DFT results

crystal & space group & case & experiment & theory & result \\
\hline
B1 AlN & - & +1.5% uniaxial deformation along [001], cell otherwise fixed & AlN (F-43m): smallest direct gap 5.93 eV (film, spectroscopic ellipsometry) & HSE & computed Eg^dir 7.042 eV; mh* (harmonic average over directions) 0.589 m₀; strain energy per atom 2.520 meV atom⁻¹; uniaxial normal stress (compression negative) 6.523 GPa \\
V2CaO6 & C2/m & - & - & r²SCAN & computed Eg^dir 3.175 eV \\
ordered Ba0.25Sr0.75O2 & Pmm2 & [001], [100] shear strain component = +3.38% & - & LDA & computed Eg^dir 2.581 eV \\
MgPdO3 & P63/mmc & - & - & HSE & computed Eg^dir 3.315 eV; mh* (harmonic average over directions) 2.059 m₀ \\
Ga2Ca3O6 & I4/mmm & +1% strain applied along the [100] axis & - & GGA-PBEsol & computed Eg^dir 2.460 eV \\
Cl & Cmce & +2.25% uniaxial strain along [100], other dimensions held & - & HSE06+D3 & computed Eg^dir 4.404 eV; strain energy per atom 0.192 meV atom⁻¹; uniaxial normal stress (compression negative) 0.157 GPa \\
La2GeBr2 & P-3m1 & - & - & LDA+SOC & computed Eg^dir 0.299 eV \\
wurtzite ZnTe & P63mc & +3% biaxial strain in the (11-20) plane, other dimensions held & ZnTe (P63mc): band gap 2.3 eV (nanostructure, micro-photoluminescence of single nanowires at room temperature); unstrained ZnTe (zincblende, F-43m): hole mass 0.65 m_e (300 K) & HSE & computed Eg^dir 1.757 eV; mh* (harmonic average over directions) 0.276 m₀; strain energy per atom 16.59 meV atom⁻¹; ⟨σ∥⟩ (tension positive) 2.986 GPa \\
AlO & P41212 & using the GaO cell parameters & - & DSH & computed Eg^dir 5.197 eV \\
fcc Ar & Fm-3m & at 4.5 gigapascals & Ar (fcc, Fm-3m) at ambient pressure: band gap 14.15 eV & DSH & computed Eg^dir 14.31 eV \\
TaO2 & I41/a & [110], [001] shear strain component = +3% & TaO2 (P42/mnm): band gap 0.3 eV (film, spectroscopic ellipsometry) & r2SCAN+SOC & computed Eg^dir 0.822 eV \\
InBN2 & P3m1 & using the GaBN2 cell parameters & - & QSGW & computed Eg^dir 3.276 eV \\